Calculated properties

r2SCAN run on Cu2MgSiSe4 (#31), -1.2% strain applied along the [010] axis finished: cell parameter a = 7.997 Å, lattice parameter b = 6.700 Å, lattice parameter c = 6.528 Å, density ρ = 4.703 g/cm^3, nearest-neighbor distance averaged over all atoms = 2.354 Å, smallest first-neighbour distance of magnesium = 2.553 Å; vs measured: Cu2MgSiSe4 (Pmn21): a = 7.953, b = 6.797, c = 6.507 Å (single crystal, 293 K, single-crystal X-ray diffraction, on the paper's own axes); unstrained Cu2MgSiSe4 (orthorhombic, Pmn21): density = 4.676 g/cm³ (single crystal, calculated from X-ray cell)
PBEsol run on ordered Sr0.5Ca0.5Al (#38) finished: cell parameter a = 4.582 Å, lattice parameter b = 3.996 Å, lattice parameter c = 12.49 Å, density ρ = 2.638 g/cm^3, nearest-neighbor distance averaged over all atoms = 2.993 Å
HSE06+D3 run on ZrSe2Br2 (#12) finished: cell parameter a = 6.784 Å, lattice parameter b = 12.43 Å, lattice parameter c = 7.224 Å, density ρ = 4.781 g/cm^3, nearest-neighbor distance averaged over all atoms = 2.553 Å, angle β between the conventional lattice vectors a and c = 111.2 °
HSE06 run on Ga2Cu2Se3S (#5), pressure: 1 GPa finished: cell parameter a = 12.20 Å, lattice parameter b = 5.563 Å, lattice parameter c = 5.538 Å, density ρ = 5.289 g/cm^3, nearest-neighbor distance averaged over all atoms = 2.341 Å, smallest first-neighbour distance of sulfur = 2.293 Å